Computed values

Q: What does PBEsol give for the (110) surface of YAlC (Cmcm) (9.7 Å film)?
A: The mean density of states in a window of roughly ±0.2 eV centred on EF is 0.528 states/eV per atom.

Q: What does r2SCAN give for CrMo4Ta3 (P4/mmm)?
A: The V/N is 15.9 Å³ per atom.

Q: What does mTASK give for cubic double perovskite InKCs2Cl6?
A: The calculated direct gap Eg,dir is 5.815 eV.

Task: estimate the DD-RSH-CAM result for Ga2InTeSe2 (P3m1).
Answer: calculated widest gap in the density of states around EF 1.029 eV and calculated E_LUMO − E_HOMO 1.029 eV

Q: What does SevenNet-0+D3(BJ) (machine-learned potential) give for a neutral Te antisite on the Se site (Te_Se) in MnCd4Se4Te (I-4) (30-atom supercell, referenced to the pure elements)?
A: The defect formation enthalpy ΔHf is 0.53 eV.

Q: What does rev-vdW-DF2 give for InRh2Y3 (P4/mmm) (remark: doubtful: it includes the strain energy of another functional's geometry)?
A: The ΔHf is -0.75 eV atom⁻¹.

Task: estimate the DD-RSH-CAM result for YSeF (P4/nmm).
Answer: calculated widest gap in the density of states around EF 2.206 eV and calculated E_LUMO − E_HOMO 2.206 eV

Task: estimate the r²SCAN+SOC result for Ga2Pd2YBa (P-3m1).
Answer: mean density of states in a window of roughly ±0.2 eV centred on EF 0.731 states/eV per atom

Q: What does rVV10 give for a 2D sheet of PdP2S6 (C2) (layer count 3)?
A: The conduction-band effective mass is 0.56 m₀.

Task: estimate the PBEsol result for the NiPtFe4 (110) surface (Pmmm) (6.2 Å thin film).
Answer: vacuum work function 5.01 eV

Task: estimate the PBEsol+DMFT result for ZnCoFeTi3 (I4/mmm).
Answer: largest long-lived d-shell local moment in the paramagnetic state 0.516 μ_B, largest instantaneous d-shell moment m_inst 1.746 μ_B and quasi-particle mass in units of the bare band mass 1.603

Q: What does HSE06 give for Cd6SSe2Te3 (P-4m2)?
A: The calculated widest gap in the density of states around EF is 1.319 eV and the calculated E_LUMO − E_HOMO is 1.319 eV.

Task: estimate the PBEsol result for Al3Pt2Rh (P4/mmm) (remark: without LO-TO splitting).
Answer: highest phonon wavenumber at q = 0 (without LO–TO splitting) 356 1/cm

Experimentally, Y2C (R-3m) has a work function of 2.9 eV (polycrystal, photoelectron spectroscopy).
Q: What does r2SCAN give for the Y2C electride (10-11) surface (R-3m) (15.2 Å thin film)?
A: The vacuum work function is 2.84 eV.

Task: estimate the r2SCAN result for a neutral Al antisite on the Ti site (Al_Ti) (site 1 of 2) in Ti3Al4C6 (R-3m) (52-site supercell).
Answer: average displacement of first-nearest-neighbor atoms away from the defect site 0.012 Å and largest host-atom relaxation distance 0.018 Å

Q: What does SCAN+rVV10 give for the IrPTe (010) surface (Pca21) (6.1 Å thin film)?
A: The calculated direct gap Eg,dir is 1.107 eV.

Q: What does r²SCAN+SOC give for the Al2AgSrSi (100) surface (Imm2) (6.3 Å thin film)?
A: The surface energy per unit area is 1.09 J m-2.

Q: What does PBEsol give for Al12RuFe3 (Amm2)?
A: The alloy formation enthalpy from the P42/mnm parent compounds FeAl3 and RuAl3 is 3.637 meV per atom.

Q: What does r²SCAN+D3(BJ) give for a neutral Te monovacancy (V_Te) (next to 2 Hf and 1 Zr) in ZrHfSe3Te (Pm) (24-site supercell) (remark: doubtful: the moment doesn't fit the electron count, so bands are partly filled on this k-mesh)?
A: The net spin magnetization integrated over the cell is 1.574 μ_B and the maximum atom-resolved spin moment is 0.317 μ_B.

Task: estimate the PBEsol result for Hg3ZnBa8As2P6 (P1).
Answer: theoretical density 5.864 g/cm3, ⟨dNN⟩ 2.836 Å, a 8.738 Å, cell parameter along the b axis 8.886 Å, lattice parameter c 9.085 Å and mean bond length at the Hg site for 4-fold coordination 2.772 Å

Q: What does HSE06 give for Se substituting for As (next to 1 Al and 3 Ga) in InGaAlAs3 (P3m1) (1 in 12) (remark: doubtful: it includes the strain energy of another functional's geometry)?
A: The substitution energy E_sub is 0.58 eV.

Task: estimate the r2SCAN result for Bi2SO6 (C2/c).
Answer: conduction-band effective mass 0.55 m₀

Task: estimate the SOGGA result for the CuAg4 (110) surface (P4/mmm) (8.1 Å thin film) (remark: doubtful).
Answer: mean density of states in a window of roughly ±0.2 eV centred on EF 0.284 states/eV per atom

Q: What does PBEsol give for I substituting for Se in BaAg2SnS2Se2 (C2) (1 in 8)?
A: The substitution energy E_sub is 0.57 eV.